DFT results

We ran AM05 on the point defect C_N (next to 1 In and 5 Sc) in Sc4InGaN6 (Pm) (1 in 12) and found that its theoretical largest spacing between adjacent energy levels near the Fermi level is 0.411 eV and its theoretical energy separation between the highest filled and lowest empty states is 0.000 eV.
We ran PBE0 on the point defect Pb_Y in orthorhombic LaYO3 (Pnma) (1 in 8) and found that its theoretical largest spacing between adjacent energy levels near the Fermi level is 2.479 eV, its theoretical energy separation between the highest filled and lowest empty states is 1.366 eV, its net spin magnetization integrated over the cell is 1 μ_B and its largest local spin magnetic moment μ_spin is 0.294 μ_B.
We ran DD-PBE0 on the point defect V_Y^{×} in YLuSc2O6 (R3) (40-atom cell) and found that its theoretical largest spacing between adjacent energy levels near the Fermi level is 4.037 eV, its theoretical energy separation between the highest filled and lowest empty states is 2.532 eV, its net spin magnetization integrated over the cell is 3 μ_B and its largest local spin magnetic moment μ_spin is 0.733 μ_B.
We ran rVV10 on the point defect V_Br^{×} (3-fold site) in Sc2Br2Cl (C2/m) (30-atom cell) and found that its theoretical largest spacing between adjacent energy levels near the Fermi level is 0.503 eV and its theoretical energy separation between the highest filled and lowest empty states is 0.503 eV.
We ran DD-RSH-CAM on the point defect H_i^{×} in I (P2/c) (32-atom cell) (remark: doubtful) and found that its theoretical largest spacing between adjacent energy levels near the Fermi level is 0.735 eV and its theoretical energy separation between the highest filled and lowest empty states is 0.735 eV. When undoped I (Cmce) is measured, the band gap is 1.3 eV.
When the point defect V_Ga^{×} in ordered In0.6Ga0.4P0.4Sb0.6 (C2) (30-atom cell) is calculated with hybrid DFT (HSE06), the theoretical largest spacing between adjacent energy levels near the Fermi level is 0.553 eV and the theoretical energy separation between the highest filled and lowest empty states is 0.000 eV.
When a neutral H interstitial in Rb2NaAlH6 (Fm-3m) (40-atom cell) is calculated with DFT (r2SCAN), the theoretical largest spacing between adjacent energy levels near the Fermi level is 1.800 eV and the theoretical energy separation between the highest filled and lowest empty states is 0.381 eV.
We ran DFT (PBEsol) on the point defect Mg_Zn in monoclinic ZnMoO4 (1 in 8) and found that its theoretical largest spacing between adjacent energy levels near the Fermi level is 2.209 eV and its theoretical energy separation between the highest filled and lowest empty states is 2.209 eV. As measured, undoped ZnMoO4 (wolframite, P2/c) has a band gap of 3.22 eV.
When In substituting for Se (site 2 of 2) in gamma-GaSe (R3m) (1 in 14) is calculated with r2SCAN+D3(BJ), the theoretical largest spacing between adjacent energy levels near the Fermi level is 0.221 eV and the theoretical energy separation between the highest filled and lowest empty states is 0.000 eV. Experiment gives undoped GaSe (R3m) a band gap of 2.1 eV (Photoluminescence).
We ran DFT (PBEsol) on the point defect V_Se^{×} (site 1 of 4) in KLaGeSe4 (P2_1) (28-atom cell) and found that its theoretical largest spacing between adjacent energy levels near the Fermi level is 1.583 eV and its theoretical energy separation between the highest filled and lowest empty states is 1.583 eV.
When the point defect As_In^{×} (site 4 of 4) in ordered In0.5Ga0.5P0.375As0.625 (Pm) (32-atom cell) is calculated with LC-ωPBE (remark: doubtful: the k-mesh, or the interpolation on it, may be too coarse), the theoretical largest spacing between adjacent energy levels near the Fermi level is 4.084 eV and the theoretical energy separation between the highest filled and lowest empty states is 4.084 eV.
We ran r2SCAN+rVV10 on the point defect As_S (next to 1 Sn and 2 Ti) in a sheet of Hf2Ti2SnS10 (1 in 30) and found that its theoretical largest spacing between adjacent energy levels near the Fermi level is 0.416 eV and its theoretical energy separation between the highest filled and lowest empty states is 0.000 eV.